## BaMnAs2O8 [C2/m]
PET-OMat-S (machine-learned potential) results
remark: not the ground state
atomic volume: 15 Å3/atom

## ordered In0.875Al0.125As0.625Sb0.375 [Pm]
DFT-r2SCAN results
lattice parameter along the a axis: 7.635 Å
lattice parameter b: 4.405 Å
lattice parameter c: 14.57 Å

## iron monoboride [Cmcm], (1 0 0) slab, 7.1 Å thick
PET-OMat-S (machine-learned potential) results
E_surf: 3.2 J/m^2

## iridium monoboride [Pnma], (0 0 1) slab, 8.1 Å thick
DFT-r2SCAN results
remark: doubtful: it includes the strain energy of another functional's geometry
E_surf: 2.5 J/m^2

## ordered Cd0.2Zn0.8S [Imm2], (1 0 0) slab, 5.8 Å thick
DFT-r2SCAN results
EA: 3.5 eV

## TiTa4W5 [P4/mmm], (1 1 0) slab, 9.0 Å thick
r²SCAN+SOC results
calculated band-gap energy: 0.0 eV

## ordered In0.4Ga0.6P [C2]
GFN1-xTB (tight binding) results
Hill shear modulus: 35.04 GPa
E_VRH: 90.47 GPa
νH: 0.291
HV (empirical estimate): 5.290 GPa

## AlInGa4Te3S3 [Cm]
r²SCAN+D3(BJ) results
me*: 0.33 m₀

## Pd3Te8 [R-3], Pt_Pd, 1 in every 9 substituted
DFT-PBEsol results
substitution energy E_sub: 0.0 eV

## A15 V3Ge [Pm-3n], As substituting for V, 1 in 24
r²SCAN+SOC results
DOS within ~0.4 eV of EF: 0.917 states/eV per atom

## RbKAuP [Amm2], neutral V_Au, 32-atom supercell, referenced to the pure elements
MACE-MPA-0 (machine-learned potential) results
remark: doubtful: it relaxed to a cell whose proportions differ from the given one's by over 8%
ΔEf: 1.7 eV

## PtV2Te6 [C2/m], nanosheet, 1-layer slab
DFT-PBEsol results
remark: doubtful: it includes the strain energy of another functional's geometry
formation energy from the elements: -0.2 eV/atom

## YTiNO2 [I212121], S substituting for N, 1 in 8
DFT-PBEsol results
substitution energy E_sub: 1.6 eV

## ordered WS1.5Se0.5 [P3m1], neutral V_Se, simulation box of 24 atoms
r²SCAN+D3(BJ) results
mean outward relaxation of the nearest neighbours around the defect: -0.065 Å
displacement d_max of the most displaced host atom: 0.081 Å

## fluorite-type PtSn2 [Fm-3m], Cu_Pt, 1 in every 8 substituted
DFT (LDA) results
DOS within ~0.4 eV of EF: 0.382 states/eV per atom

## Ba2ZnAl [R3m]
PET-MAD-S 1.6 (machine-learned potential) results
min. optical phonon freq. at Γ (imag. as negative): 52.67 cm^-1

## ordered Hf0.8Zr0.2Se2 [C2/m], nanosheet, 2 monolayers
HISS results
calculated smallest direct gap: 2.038 eV

## zinc germanium diarsenide [Ama2]
DFT-r2SCAN results
formation energy from the elements: -0.2 eV/atom
observed: ZnGeAs2 (I-42d): formation enthalpy -73.2 kJ/mol

## Sr2FeAuO6 [R-3], (11-20) slab, 8.4 Å thick
DFT-r2SCAN results
remark: not the ground state
DOS within ~0.2 eV of EF: 0.262 states/eV per atom
spin polarization near EF: 93.37 %
largest local spin magnetic moment μ_spin: 2.808 μB

## Ti3Se2 [I4/mmm], nanosheet, 2 monolayers
r²SCAN+D3(BJ) results
mean NN distance: 2.593 Å
thickness between the outermost atoms: 13.44 Å
avg. interlayer spacing: 8.149 Å

## Ru2IrCuAl2 [P4/mmm], Au substituting for Ru, 1 in 8
TPSS results
remark: doubtful: it includes the strain energy of another functional's geometry
substitution energy E_sub: -0.3 eV

## Sb2SeTe2 [C2/m], nanosheet, 1-layer slab
SCAN+rVV10 results
calculated band-gap energy: 0.7 eV
observed: bulk Sb2SeTe2 (alloy, R-3m): band gap 0.24 eV (300 K, infrared transmission)

## Ti3TaW4 [Cmm2]
DFT-r2SCAN results
DOS within ~0.2 eV of EF: 1.131 states/eV per atom

## ordered Hf0.25Zr0.75TiMnRu [P-43m]
DFT-PBEsol results
DOS within ~0.4 eV of EF: 0.826 states/eV per atom
spin polarization near EF: -19.54 %
largest local spin magnetic moment μ_spin: 0.387 μB
magnetocrystalline anisotropy energy E_MCA (positive favors an easy axis): 0.000 meV atom⁻¹
magnetocrystalline anisotropy energy per unit volume (positive values favor an easy axis): 0.000 MJ/m³
mL (most magnetic element): 0.012 μB